Ta₂Se₃S (P3m1) | PBE+D3(BJ) | electronic density of states near the Fermi level (within about 0.4 eV): 0.469 states/eV per atom
γ-brass Au₅Cd₈, neutral antisite Cd on the Au sublattice (Cd_Au) (13-fold site), 26-atom cell | r2SCAN+D3(BJ) (remark: doubtful) | electronic density of states near the Fermi level (within about 0.4 eV): 0.169 states/eV per atom
Pd₆GeSi₂ (P3), neutral antisite Si on the Pd sublattice (Si_Pd) (11-fold site), 27-atom cell | GGA-PBE | electronic density of states near the Fermi level (within about 0.4 eV): 0.258 states/eV per atom
C15 NbCr₂, W at the Nb position (W_Nb), 1 in 8 | LDA (remark: doubtful) | electronic density of states near the Fermi level (within about 0.4 eV): 1.094 states/eV per atom
Ti₄Si₃Ge (Fmmm), neutral Ge-site vacancy (V_Ge), 32-atom cell | AM05 | electronic density of states near the Fermi level (within about 0.4 eV): 0.738 states/eV per atom
WGe₂ (I4/mmm), Bi at the Ge position (Bi_Ge), 1 in 18 | revTPSS (remark: doubtful: the average over energy may be far from the value at the Fermi level itself, and can even change the other way) | electronic density of states near the Fermi level (within about 0.4 eV): 0.278 states/eV per atom
antiperovskite La₃AlC, Sb at the Al position (Sb_Al), 1 in 8 | BLYP | electronic density of states near the Fermi level (within about 0.4 eV): 0.707 states/eV per atom
hcp Pt (P6₃/mmc), substitutional Pd (Pd_Pt), 1 in 36 | GGA-PBE (remark: doubtful) | electronic density of states near the Fermi level (within about 0.4 eV): 1.615 states/eV per atom
Fe₂Ni₂AuCu (Pm), neutral Au-site vacancy (V_Au), 36-atom cell | GGA-PBE | electronic density of states near the Fermi level (within about 0.4 eV): 0.901 states/eV per atom | spin polarisation near the Fermi level: -59.55 % | largest atomic spin magnetic moment: 2.750 μB
HfNbAlC (P3̄m1) | GGA-PBE | electronic density of states near the Fermi level (within about 0.4 eV): 0.351 states/eV per atom
HfZr₂CN₂ (Imm2), Cl at the N position (Cl_N) (site 1 of 2), 25% Cl | GGA-PBE | electronic density of states near the Fermi level (within about 0.4 eV): 0.291 states/eV per atom
Heusler VCo₂Al | GGA-PBEsol | electronic density of states near the Fermi level (within about 0.4 eV): 0.715 states/eV per atom | largest atomic spin magnetic moment: 0.893 μB [lab value: ordered moment = 0.92 μB (for Co)]
orthorhombic FeTe₂ | GGA-PBEsol | electronic density of states near the Fermi level (within about 0.4 eV): 0.344 states/eV per atom
WTi₄C₅ (R3̄m), N at the C position (N_C) (site 3 of 3), 20% N | GGA-PBEsol | electronic density of states near the Fermi level (within about 0.4 eV): 0.313 states/eV per atom
PdNiSi (P31m), Cu at the Si position (Cu_Si) (next to 3 Ni and 6 Pd), 1 in 9 | LDA | electronic density of states near the Fermi level (within about 0.4 eV): 0.371 states/eV per atom
SnSi₄C₂Ge₃ (Cm), neutral Si-site vacancy (V_Si) (site 3 of 4), 30-atom cell | GFN1-xTB (tight binding) | electronic density of states near the Fermi level (within about 0.4 eV): 0.267 states/eV per atom